crystal & symmetry & system & observed & method & remark & result \\
\hline
TaTiBa2O6 & No. 123 & +0.8% strain applied along the [001] axis & - & r²SCAN & - & mean transverse strain ε_trans -0.178 % \\
Sn2NiCu2Ag3 & No. 38 & (010) biaxial strain, ε = -1.5% & - & PET-OMat-S (machine-learned potential) & - & strain energy per atom 2.848 meV per atom; average in-plane stress (tensile positive) -1.752 GPa \\
Sn3GeSe4 & No. 6 & (001) biaxial strain, ε = +0.5% & - & r²SCAN+rVV10 & - & electron band mass 0.29 m_e \\
AgCu2AuSn2 & I4mm & at 4.5 GPa & - & r²SCAN & - & density of electronic states g(E) within roughly 0.2 eV on either side of the Fermi level 0.279 states/eV per atom \\
WO3 & No. 221 & (001) biaxial strain, ε = +0.5% & - & AM05 & without LO-TO splitting & maximum zone-center phonon frequency (no LO-TO splitting) 572 cm⁻¹ \\
GeSiO4 & No. 5 & (001) biaxial strain, ε = +3% & - & rigid-ion Morse (force field) & doubtful & average in-plane stress (tensile positive) 3.603 GPa \\
ZnSe2O5 & Pbcn & - & - & MACE-MPA-0 (machine-learned potential) & - & volume per atom 14 A^3/atom \\
VSr2ScO6 & No. 123 & - & - & TPSS & - & density of electronic states g(E) within roughly 0.2 eV on either side of the Fermi level 0.115 states/eV per atom \\
SnCSe4 & No. 12 & - & - & PBEsol & - & a 10.70 Å; length of lattice vector b 6.356 Å; lattice parameter c 8.531 Å; crystallographic density D_x 5.179 g/cc; nearest-neighbor distance averaged over all atoms 2.154 Å; lattice angle β of the conventional cell 99.31 degrees \\
L12 Pt3Fe & No. 221 & - & density 18.42 g/cm³ (isoferroplatinum, calculated from X-ray cell), a = 3.87 Å & PBE & not the ground state & crystallographic density D_x 17.84 g/cc; nearest-neighbor distance averaged over all atoms 2.763 Å; a 3.908 Å; average of the 12 shortest interatomic distances from the Fe site 2.763 Å \\
InI & Cmcm & +1.6% uniaxial strain along [010] & - & WC & - & theoretical VBM–CBM gap 1.2 eV \\
rock-salt CsCl & No. 225 & - & CsCl (Pm-3m): formation enthalpy -442.8 kJ/mol (298 K) & LDA & - & formation enthalpy -2.1 eV per atom \\
WMo2N3 & P63/mmc & -2.4% biaxial strain in the (0001) plane & - & PBEsol & - & density of electronic states g(E) within roughly 0.4 eV on either side of the Fermi level 0.464 states/eV per atom; strain energy per atom 28.10 meV per atom; average in-plane stress (tensile positive) -19.39 GPa \\
1T-HfSe2 & - & - & band gap 1.13 eV (CdI2 type, indirect, optical absorption) & r²SCAN+rVV10 & - & theoretical VBM–CBM gap 0.8 eV \\
ZrSiC2 & P3m1 & +1.6% biaxial strain in the (0001) plane, other dimensions held & - & r²SCAN & without LO-TO splitting & maximum zone-center phonon frequency (no LO-TO splitting) 819 cm⁻¹ \\
SnZrSe4 & No. 115 & - & - & PBEsol & - & volume per atom 25 A^3/atom \\
MoW3 & No. 166 & (0001) biaxial strain, ε = -1% & - & EAM (force field) & - & volume per atom 16 A^3/atom \\
In3PAs2 & No. 25 & (001) biaxial strain, ε = -1% & - & r²SCAN & - & volume per atom 27 A^3/atom \\
Al5CuNi3Ru & No. 99 & [100], [001] shear strain component = +1.2% & - & PBEsol & - & density of electronic states g(E) within roughly 0.2 eV on either side of the Fermi level 0.329 states/eV per atom; strain energy per atom 0.594 meV per atom; τ_shear 1.323 GPa \\
CuPt-ordered GaInAs2 & - & - & - & PET-OMAD-S (machine-learned potential) & without LO-TO splitting & maximum zone-center phonon frequency (no LO-TO splitting) 240 cm⁻¹ \\
HfTi4Se10 & P-3m1 & +0.8% biaxial strain in the (0001) plane & - & PBE+D3(BJ) & - & volume per atom 21 A^3/atom \\
SiGe & No. 194 & - & - & LDA & - & volume per atom 17 A^3/atom \\
InTe & No. 187 & - & - & PBE+D3(BJ) & - & modulus of rigidity (Hill average) 13.36 GPa; Young's modulus (Voigt–Reuss–Hill average) 33.67 GPa; elastic constant C11 49.56 GPa; elastic constant C12 17.19 GPa; elastic constant C13 12.60 GPa \\
ZrAlGeN & No. 187 & at p = 1.5 GPa & - & PBEsol & doubtful & density of electronic states g(E) within roughly 0.2 eV on either side of the Fermi level 0.265 states/eV per atom \\